With PBEsol, we obtain for Zn substituting for Pt in YPtBi (R3m) (under -1.5% of biaxial strain in the (111) plane, 25% Zn) a cell length a of 4.631 Å, a cell length c of 11.88 Å, a ⟨d_NN⟩ (dopant site, 8-fold coordination) of 2.896 Å and a per-atom volume change ΔV/V_0 of 2.028 %.

Calculations on Ge(N) in AcN (actinium nitride) (P6₃mc, no. 186) (site fraction 1/24) with r2SCAN yield a cell length a of 4.301 Å, a cell length c of 6.344 Å, a ⟨d_NN⟩ (dopant site, 4-fold coordination) of 2.969 Å and a per-atom volume change ΔV/V_0 of 1.847 %.

With r2SCAN, we obtain for ordered Na₀.₅Li₀.₅Ga₄ (C2/m, no. 12) a cell length a of 11.88 Å, a b of 4.164 Å and a cell length c of 8.220 Å.

Calculations on SrZrGaSb (Amm2) with PBE yield a cell length a of 4.036 Å, a b of 4.215 Å, a cell length c of 12.99 Å, a theoretical density of 5.566 g cm⁻³, a mean nearest-neighbor separation of 2.917 Å and a min. internuclear distance of 2.867 Å.

With PBE, we obtain for K₂PtF₆ (potassium hexafluoroplatinate(IV)) (P3̄m1, no. 164) a cell length a of 5.900 Å and a cell length c of 4.750 Å. As measured, it has a = 5.778, c = 4.635 Å (298 K, powder X-ray diffraction).

Calculations on Mg3ZnO4 (C2/m) with PBE yield a cell length a of 10.01 Å, a b of 3.022 Å, a cell length c of 5.228 Å, a theoretical density of 4.314 g cm⁻³, a mean nearest-neighbor separation of 2.126 Å and a conventional-cell β of 100.1 degrees.

Calculations on O(C) (next to 2 Nb and 4 Ta) in TaNbCN (Pmm2, no. 25) (site fraction 1/8) with r2SCAN yield a cell length a of 2.873 Å, a b of 2.989 Å, a cell length c of 10.34 Å, a ⟨d_NN⟩ (dopant site, 6-fold coordination) of 2.272 Å and a per-atom volume change ΔV/V_0 of -0.318 %.

Calculations on Ga(Ge) (site 4 of 4) in ordered Ge₀.₈Si₀.₂ (C2/m, no. 12) (site fraction 1/24) with PBE yield a cell length a of 6.992 Å, a b of 4.042 Å, a cell length c of 16.56 Å, a ⟨d_NN⟩ (dopant site, 4-fold coordination) of 2.465 Å and a per-atom volume change ΔV/V_0 of 0.035 %.